Simulation summary

Compound  Space group  System  Theory  Remark  Result  experiment
AgCd2InS4  Pmn21  -  r²SCAN  -  magnetic moment per atom 0.00 μB per atom  -
Na2HfSe3  C2/m  -  r²SCAN with spin-orbit coupling  -  energy separation between the valence-band maximum and the split-off band in r2SCAN 0.472 eV; valence-band-edge spin splitting calculated with r²SCAN 0.000 meV; linear spin-splitting coefficient at the valence band maximum (r2SCAN) 0.00 eV Å; Rashba contribution to the spin texture at the valence band edge (r2SCAN) 0.00 %; spin splitting at the bottom of the conduction band with the r2SCAN meta-GGA 0.000 meV  -
BaV4O9  P2/c  -  HSE  -  atomic volume 12.1 A^3/atom  volume = 11.66 Å³/atom (100 K, diffraction)
Cu16Zn7CrSn8S32  C2  -  r²SCAN  -  shear modulus G 29 GPa; elastic modulus 77 GPa  -
Pd7Au5  P-4m2  -  r²SCAN  -  incompressibility 172 GPa  -
Lu2Ru2O7  Fd-3m  -  HSE  -  computed min. direct gap 1.77 eV  -
Cs3(O2)2  P-1  -  r²SCAN+rVV10  -  crystallographic density Dx 4.60 g/cc; energy relative to the most stable decomposition products 25 meV/atom; cohesion energy 3.08 eV per atom; density of states at the Fermi level 0.35 per eV per atom  -
BaTa2V2O11  R-3m  -  r²SCAN+U  -  incompressibility 95 GPa  -
Hf3As2  Pnma  -  r²SCAN  -  atomic volume 19.4 A^3/atom  -
Cr4Sn3AsP8O32  Cm  -  r²SCAN+U  -  atomic volume 12.0 A^3/atom  -
ScReAl  Cmcm  -  r²SCAN  -  magnetic moment per atom 0.00 μB per atom  -
Ruddlesden–Popper Ba3Sn2O7  -  -  r²SCAN  -  computed Eg 2.62 eV  -
Ba24NbMo7O48  P1  -  HSE  -  computed Eg 2.38 eV  -
(001)-oriented CaP2O6 surface  P21/c  -  r²SCAN  -  surface energy σ 0.53 J m-2  -
PbPd2O4  I41/a  neutral O vacancy (V_{O})  r²SCAN  -  change in net magnetic moment per vacancy 0.04 Bohr magnetons  -
Sr2Sn3O8  C2/m  -  r²SCAN  -  atomic volume 14.9 A^3/atom  -
Ba3Ti3O8  Cmcm  -  r²SCAN+rVV10  -  site magnetic moment (max.) 0.44 Bohr magnetons; Js 0.11 T; abs(P(EF)) 75 %  -
Bi2GeTe4  R-3m  -  r²SCAN+rVV10  -  magnetic moment per atom 0.00 μB per atom  -
(311)-oriented MgHfCo4 surface  F-43m  -  r²SCAN  -  surface energy σ 2.21 J m-2  -
Sr2IrO5  Pnma  (001) surface  learned potential, on a structure that it relaxed and DFT didn't  -  oxygen adsorption energy predicted by a machine-learning interatomic potential on a structure optimised by the potential rather than by DFT 2.87 eV; chlorine adsorption energy predicted by a machine-learning interatomic potential on a structure optimised by the potential rather than by DFT 0.27 eV; E_ads(O) − E_ads(Cl) from an MLIP (MLIP-relaxed structure, no DFT relaxation) 2.60 eV  -
(001)-oriented NaIrB surface  Fmmm  -  BEEF-vdW, on RPBE's structures  -  H adsorption energy (BEEF-vdW) -0.33 eV; BEEF-vdW-computed energy of adsorption for CO -0.90 eV; ΔE_H* − ΔE_CO* (BEEF-vdW) 0.57 eV  -
In8SbAs7  F-43m  Al at an interstitial site (Al_{i})  a hydrogen-like model (on r²SCAN+rVV10's band mass)  a hydrogen-like estimate  donor transition level below the conduction band minimum 0.00 eV; energy separation between the deepest defect level and the nearest band edge 0.03 eV  -
LiTi4N5  I4/m  -  r²SCAN  -  formation energy -1.79 eV per atom  -
Ba2SrV2O8  R3m  -  r²SCAN  -  atomic volume 15.2 A^3/atom  -
SrBe3O4  P-62c  neutral O vacancy (V_{O}), under oxygen-rich conditions  r²SCAN  -  formation energy 7.23 eV  -
HgPo  Fm-3m  -  a search for surface states (r²SCAN+rVV10, from the crystal's gap and with no slab)  with no slab calculated  computed surface electronic gap from a semilocal exchange-correlation functional 0.00 eV  -
(101)-oriented Sr3Al2P4 surface  C2/c  -  r²SCAN+rVV10  -  surface energy σ 0.69 J m-2  -
Ga2BiP  I-42d  Ga-site Mn (Mn_{Ga})  r²SCAN, against HSE06's band edges  -  acceptor ionization energy 0.03 eV; energy separation between the deepest defect level and the nearest band edge 0.03 eV  -
Cu2Al2Se3S  C2  -  r²SCAN+rVV10  -  incompressibility 79 GPa  -
CuInGeSe4  I-4  -  r²SCAN+rVV10  -  formation energy -0.44 eV per atom  -
VCuAl2  P4/mmm  -  r²SCAN+rVV10  the magnetic order is undecided  site magnetic moment (max.) 0.39 Bohr magnetons; Js 0.00 T; abs(P(EF)) 0.00 %; energy advantage of parallel spin alignment over the best alternative arrangement -3 meV per magnetic atom  -
Zr2O  P312  -  r²SCAN  -  atomic volume 16.0 A^3/atom  -